DFT results

[PBEsol] antiperovskite Sc₃InN (Pm3̄m, #221): calculated density = 5.086 g cm⁻³, mean distance to the closest neighbouring atom = 2.391 angstrom, lattice parameter a = 4.416 angstrom, mean distance between the scandium site and the 2 closest atoms = 2.208 angstrom [experiment: a = 4.45 Å (powder)]
[HSE06] B₂NAs (P4̄m2, #115), (100) in-plane biaxial strain of -1%: calculated lowest direct bandgap = 0.641 eV
[PBEsol] TaMo₂CN₂ (P6̄m2, #187) (remark: doubtful): intraband plasma energy for polarisation parallel to the c axis = 4.365 eV, ρλ along the c-axis = 13.19 10⁻¹⁶ Ω m²
[PBEsol] elemental tantalum (Ta) (Im3̄m, #229): bulk modulus = 210 GPa [experiment: bulk modulus = 196.3 GPa]
[Stillinger-Weber (force field)] CdZnSSe (R3m, #160): cell volume per atom = 24 Å³ per atom
[PBEsol] fcc Ir (Fm-3m), at 4 GPa: stiffness matrix element C44 = 295.0 GPa, Poisson's ratio from the Hill-averaged bulk and shear moduli = 0.244, longitudinal sound velocity vl (polycrystalline) = 5.712 km s⁻¹, vt (polycrystal) = 3.322 km s⁻¹, Debye temperature from elastic constants = 455.8 K [experiment: Ir (Fm-3m) at ambient pressure: longitudinal speed of sound = 5.38 km/s (298 K), Debye temperature = 420 K (low-temperature value); Ir (fcc, Fm-3m) at ambient pressure: C44 = 256 GPa (298 K), Poisson's ratio = 0.26 (298 K, annealed), transverse speed of sound = 3050 m/s]
[PBEsol on HSE06 bands with spin–orbit coupling] Al₂PAs (P4̄m2, #115), (001) in-plane biaxial strain of +2%: isotropic average of the electron mobility at T = 300 K = 495.6 cm² V⁻¹ s⁻¹, average electron mobility in the strained plane at 300 K = 463.3 cm² V⁻¹ s⁻¹, electron mobility μe normal to the strain plane at 300 K = 560.2 cm² V⁻¹ s⁻¹, p-type carrier mobility at 300 K (orientational average) = 256.4 cm² V⁻¹ s⁻¹, average hole mobility in the strained plane at 300 K = 212.6 cm² V⁻¹ s⁻¹, mobility of holes along the normal to the strained plane at T = 300 K = 344.0 cm² V⁻¹ s⁻¹
[PBEsol] Ti₂CS (P6₃/mmc, #194), P = 5 GPa: electronic density of states near the Fermi level (within about 0.2 eV) = 0.236 states/eV per atom
[PBEsol] Na3As-type trilithium phosphide: lowest zone-centre optic mode frequency (negative when imaginary) = 132.2 cm-1
[LDA] beta-cristobalite silicon(IV) oxide (I4̄2d, #122): cell volume per atom = 13 Å³ per atom [experiment: SiO2 (P3121): volume = 12.58 Å³/atom (diffraction)]
[PBE] Zn₂STe (P3m1, #156), (0001) in-plane biaxial strain of -1%: cell volume per atom = 24 Å³ per atom
[AM05] metallic silver (Ag): cell volume per atom = 17 Å³ per atom [experiment: volume = 16.87 Å³/atom (diffraction)]